With GGA-PBEsol, we obtain for hexagonal iron monogermanide in P6/mmm (non-spin-polarized) a ΔE relative to the FM-initialized calculation of 198.1 meV per Fe atom.
Calculations on PbAl2SnO6 in I-42m with SevenNet-l3i5 (machine-learned potential) yield an enthalpy of formation of -1.98 eV per atom.
Calculations on Mg2AsI in R3m with DFT-LDA yield a m$_e$* of 0.14 mₑ.
Calculations on AlInNSb in P3m1 (uniaxial strain ε = +2% along [0001]) with DFT-LDA yield an electronic DOS in a window of about ±0.2 eV centered on the Fermi energy of 0.250 states/eV per atom and a uniaxial stress (tension positive) of 2.529 GPa.
With r²SCAN, we obtain for high-temperature clinoenstatite (magnesium metasilicate) (+3% equibiaxial strain in (001)) a maximum distance from Mg to its first-shell neighbors of 2.398 Å and a strain along the (001) plane normal of -1.717 %.
With DFT-LDA, we obtain for B1 zinc(II) oxide an isotropic Poisson ratio (VRH) of 0.340, an aggregate compressional wave velocity V$_P$ of 6.527 km s⁻¹, a v$_t$ (polycrystal) of 3.216 km s⁻¹ and a θ$_D$^el of 511.4 K. In the lab, ZnO (P63mc) shows a Poisson's ratio of 0.36 (polycrystal, 298 K), a longitudinal speed of sound of 5.96 km/s (Voigt-Reuss-Hill average of measured elastic constants), a transverse speed of sound of 3 km/s and a Debye temperature of 419 K (298 K, from elastic constants, sound velocities).
Calculations on KTaS3 in R3m with r²SCAN yield a mean atomic volume of 23.4 Å³ per atom.
Calculations on Tl2CO3 in C2/m (+3% biaxial strain in the (010) plane) with SevenNet-0 (machine-learned potential) (remark: doubtful: it relaxed to a cell whose proportions differ from the given one's by over 8%) yield a total energy per atom referenced to zero strain of 2.747 meV atom⁻¹ and an average of the two in-plane principal stresses (tension taken as positive) of 0.753 GPa.
With MACE-MPA-0 (machine-learned potential), we obtain for CuNb2MoCo8 in P-4m2 an enthalpy of formation of -0.04 eV per atom.
With GGA-PBE, we obtain for SnZnCSe in I2$_1$2$_1$2$_1$ (uniaxial strain ε = +1.5% along [010]) an a-axis lattice constant of 5.193 Å, a cell length b of 5.406 Å, a length of lattice vector c of 11.38 Å, a volumetric mass density of 5.718 g/cc, an average distance from each atom to its closest neighbor of 2.237 Å and a shortest bond length from C to its first coordination sphere of 2.063 Å.
Calculations on ordered Ta$_{0.5}$Nb$_{0.5}$C in R$\bar{3}$m with DFT-LDA yield a mean atomic volume of 10.9 Å³ per atom.
Calculations on ordered Sn$_{0.5}$Ge$_{0.5}$O$_2$ in Cmmm (uniaxial strain ε = -1.5% along [001]) with PET-MAD-S 1.6 (machine-learned potential) yield a total energy per atom referenced to zero strain of 2.686 meV atom⁻¹ and a uniaxial stress (tension positive) of -5.467 GPa.